DFT results

Zr$_{5}$TaAu$_{2}$ (space group P$\bar{4}$m2, #115) was studied in PET-OMat-S (machine-learned potential), where its bulk modulus equals 124 GPa.

Within LDA, Cs$_{2}$AlVTe$_{4}$ (space group C2, #5) (remark: doubtful: it includes the strain energy of another functional's geometry) is found to have a formation energy of -0.59 eV per atom.

SnGe2C (space group R3m) was studied in BEEF-vdW, where its density of states within about 0.2 eV of the Fermi level equals 0.076 states/eV per atom.

Sn$_{2}$SiGe$_{2}$ (space group R3m, #160) (under 4 GPa) was studied in HISS, where its volume equals 25.0 Å³ per atom.

W$_{6}$AlGa$_{2}$C$_{3}$ (space group Cm, #8) was studied in SevenNet-0 (machine-learned potential), where its transverse speed of sound in a polycrystal equals 1.910 km/s and its elastic Debye temperature equals 270.6 K.

Rb$_{2}$SnCl$_{2}$Br$_{4}$ (space group C2/m, #12) was studied in r²SCAN, where its formation energy equals -1.60 eV per atom.

Within r²SCAN+D3(BJ), Ba2V2Se2OF2 (space group I4/mmm) (+0.75% uniaxial strain along [100]) (remark: not the ground state) is found to have a net magnetic moment of 0.67 μB per atom.

Within r²SCAN, RbLiSnCl$_{6}$ (space group P312, #149) is found to have a static dielectric constant of 5.7.

Within rVV10, MgCd4S2Se3 (space group R3m) (on the lattice of MgZn4S2Se3) is found to have a calculated smallest direct gap of 0.816 eV.

YAgSe2 (space group C2/m) (+1% biaxial strain in the (010) plane) was studied in LAK, where its calculated band gap equals 2.27 eV.

Within GGA-PBEsol, In4Al2PN5 (space group P3m1) is found to have a shear modulus (Hill average) of 52.94 GPa, a Young's modulus (Hill average) of 139.7 GPa, an elastic constant C11 of 198.6 GPa, an elastic constant C12 of 87.74 GPa, an elastic constant C13 of 85.41 GPa and an elastic constant C33 of 253.8 GPa.

SrTaIr (space group P4/nmm) was studied in r²SCAN, where its volume equals 25.7 Å³ per atom.

Within r²SCAN+rVV10, SrAl$_{2}$O$_{4}$ (space group Ama2, #40) (remark: doubtful) is found to have a hole mass (harmonic mean over directions) of 1.934 m_e.

Ge$_{2}$SSe$_{3}$ (space group P$\bar{1}$, #2) was studied in rVV10, where its density of states within about 0.4 eV of the Fermi level equals 0.510 states/eV per atom.

SrTiO$_{3}$ (space group R$\bar{3}$c, #167) was studied in r²SCAN, where its calculated smallest direct gap equals 2.326 eV. Measurements on SrTiO3 (cubic perovskite, Pm-3m) find a smallest direct gap of 3.77 eV (single crystal, 300 K, spectroscopic ellipsometry).

NiSi$_{2}$ (space group Fm$\bar{3}$m, #225) was studied in LDA, where its density of states within about 0.2 eV of the Fermi level equals 0.296 states/eV per atom, its mean Fermi velocity equals 6.779 10⁵ m/s, its Drude plasma energy (mean over directions) equals 5.645 eV and its resistivity times mean free path, ρλ (mean over directions) equals 12.47 10⁻¹⁶ Ω m². Measurements on NiSi2 (Fm-3m) find a plasma energy of 4.6 eV.